DFT results

formula & symmetry & case & experiment & theory & calculated band gap [eV] \\
\hline
Cs$_2$PdH$_4$ & P4$_2$/mnm & - & - & DD-r2SCANH+SOC & 5.8 \\
Ca2RhNiZn & Imm2 & at 3 GPa & - & HISS & 0.0 \\
Mg$_2$YZn$_3$ & P4/mmm & - & - & HSE12s & 0.0 \\
La$_2$AsBi & R-3m & - & - & HSE06 & 0.0 \\
Zr6Ge2Al & P-62m & - & - & LDA & 0.0 \\
Cs2NiF5 & P4/mmm & -1.2% uniaxial strain along [001] & - & PBEsol & 0.7 \\
CS$_{14}$ & R-3m & at 1.5 GPa & - & LDA & 1.9 \\
BeAl$_2$Te$_3$Se & P1 & - & - & LDA & 1.5 \\
CaMgH$_2$N$_2$ & Pnnm & - & - & PBEsol & 2.5 \\
Mg$_2$BeHg$_3$Se$_3$Te$_3$ & Cm & - & - & PBEsol & 0.2 \\
Zn$_2$HgO$_3$ & C2/m & - & - & GAM & 0.4 \\
MgBeSi$_2$As$_4$ & I-4 & - & - & HISS & 2.1 \\
Pd$_5$SiAs & P4/mmm & - & - & PBEsol & 0.0 \\
MnNi$_3$Ga$_2$ & P-3m1 & - & - & HSE06 & 0.0 \\
La$_3$YAs$_4$ & Cmmm & on the lattice of La3YSb4 & - & HSE06 & 0.3 \\
NbCu2 & I4/mmm & - & - & HSE06 & 0.0 \\
MgZn$_3$S$_2$Se$_2$ & R3m & - & - & DD-r2SCANH & 3.2 \\
K2SiAs2 & Ibam & - & - & HSE06 & 1.7 \\
GaAlN$_2$ & R3m & - & - & HSE06 & 4.1 \\
Bi$_8$Te$_3$S$_9$ & Pm & - & - & HSE06+D3(BJ) & 1.1 \\
NbW3Al4 & Pm & - & - & LDA & 0.0 \\
Au$_2$AgGa & P4/mmm & on the lattice of Pd2AgGa & - & HSE06 & 0.0 \\
K$_2$AgSbO$_4$ & I-4 & +1% biaxial strain in the (001) plane & - & DD-r2SCANH & 3.9 \\
SrZn$_2$ & Imma & on the lattice of SrAl2 & - & PBEsol & 0.0 \\
Cu$_2$CdSnS$_2$Te$_2$ & Fmm2 & - & - & HSE12s & 0.6 \\
Ti5Ir & Cmmm & - & - & HSE06 & 0.0 \\
LaNbO$_4$ (lanthanum niobate) & I4$_1$/amd & - & LaNbO4 (C2/c): optical gap 4.35 eV (from a fit that allows for excitons, at an unstated temperature, by diffuse reflectance, on a powder) & AM05 & 4.0 \\
CrCo$_5$ & P-62m & - & - & PBEsol+DMFT & 0.0 \\
Heusler Co$_2$MnGa & Fm-3m & +2% biaxial strain in the (111) plane & unstrained Co2MnGa (L2_1 full Heusler, Fm-3m): band gap 0 eV (metallic, no gap) & HSE06 & 0.0 \\
Ba$_2$ZrGeO$_6$ & Fm-3m & - & - & HSE06 & 5.7 \\
MgZr$_2$C & R3m & on the lattice of MgTi2C & - & r2SCAN & 0.0 \\
Hf2SnPtSe8 & P2/m & +1.2% uniaxial strain along [100] & - & vdW-DF-cx & 0.0 \\